Calculated properties

1. chalcopyrite-type CuPN$_{2}$: HSEsol calculated least direct gap 3.66 eV, density 5.42 g/cm³
2. NaLiCu$_{2}$Te$_{2}$ in #129: hybrid DFT (HSE06) volume 21 Å³ per atom
3. KNbF$_{6}$ in #63: DFT (PBE) volume 28 Å³ per atom [observed: KNbF6 (P-4c2): volume 16.85 Å³/atom (diffraction)]
4. LaMnC in P42/nnm: DFT (r2SCAN) volume 19 Å³ per atom
5. Cs$_{2}$AgLuBr$_{6}$ in #225: hybrid DFT (HSE06) formation energy -1.7 eV per atom
6. Fe$_{2}$O$_{3}$ in #62: DFT (PBE) volume 17 Å³ per atom [observed: Fe2O3 (R-3c): volume 10.06 Å³/atom (diffraction)]
7. spinel Ni$_{3}$O$_{4}$: DFT (PBE) density 5.87 g/cm³, energy above competing phases -15 meV/atom, cohesive energy 4.63 eV/atom, states at Fermi level 0.55 per eV per atom
8. Li$_{2}$Mn$_{2}$(SO$_{4}$)$_{3}$ in #42, element: Li: r2SCAN+U mean binding energy of the Li 4.80 eV per atom, mean voltage for removing all the Li 4.80 V, swelling with the Li, against the emptied crystal 6.7 %, mean voltage of taking out all its Li 4.80 V